{"formula": "Ti3Se", "sg": "Cmcm", "xc": "MACE-MPA-0 (machine-learned potential)", "lowest Γ-point phonon frequency excluding acoustic modes (imaginary reported as negative) [cm⁻¹]": 92.65}
{"formula": "HgAl4As4Se", "sg": "R3m", "xc": "LDA", "remark": "doubtful: it includes the strain energy of another functional's geometry", "ΔH_f [eV/atom]": -0.41}
{"formula": "β-cristobalite SiO2", "sg": "I-42d", "xc": "non-SCC DFTB (tight binding)", "remark": "without LO-TO splitting", "highest Γ-point phonon frequency [cm⁻¹]": 1173, "experiment": "SiO2 (P42/mnm): highest zone-centre phonon 966.2 cm⁻¹ (Raman)"}
{"formula": "Na2Cu2SSe", "sg": "Amm2", "xc": "MACE-MPA-0+D3(BJ) (machine-learned potential)", "average volume per atom [Å³ per atom]": 21.4}
{"formula": "MgBe2N2", "sg": "P-3m1", "xc": "r²SCAN", "computed energy gap [eV]": 4.80}
{"formula": "beta-V2O5", "sg": "P21/m", "case": "-1.2% biaxial strain in the (001) plane", "xc": "PET-OMAD-S+D3(BJ) (machine-learned potential)", "lowest Γ-point phonon frequency excluding acoustic modes (imaginary reported as negative) [cm⁻¹]": 102.8}
{"formula": "In4GaPAs4", "sg": "Imm2", "xc": "PET-OMat-S (machine-learned potential)", "average volume per atom [Å³ per atom]": 27.8}
{"formula": "Rb2NaAgTiSe4", "sg": "C222", "case": "at 8 GPa", "xc": "r²SCAN", "average volume per atom [Å³ per atom]": 24.9}
{"formula": "Mg3Pt2Au intermetallic", "sg": "P4/mmm", "case": "-0.75% (110) biaxial strain", "xc": "PET-OMAD-S (machine-learned potential)", "E_strained − E_unstrained [meV atom⁻¹]": 1.019, "avg. in-plane stress (+ = tension) [GPa]": -1.379}
{"formula": "Ag3Cd2BiO6 (silver cadmium bismuth oxide)", "sg": "C2/m", "case": "-3% (010) biaxial strain", "xc": "MACE-MPA-0 (machine-learned potential)", "remark": "without LO-TO splitting", "highest Γ-point phonon frequency [cm⁻¹]": 545}
{"formula": "Cd7Se3Te4", "sg": "R3m", "case": "on the lattice of Hg7Se3Te4", "xc": "r²SCAN", "remark": "without LO-TO splitting", "highest Γ-point phonon frequency [cm⁻¹]": 188}
{"formula": "BaYAgSSe2", "sg": "Cmcm", "xc": "r²SCAN", "average volume per atom [Å³ per atom]": 26.1}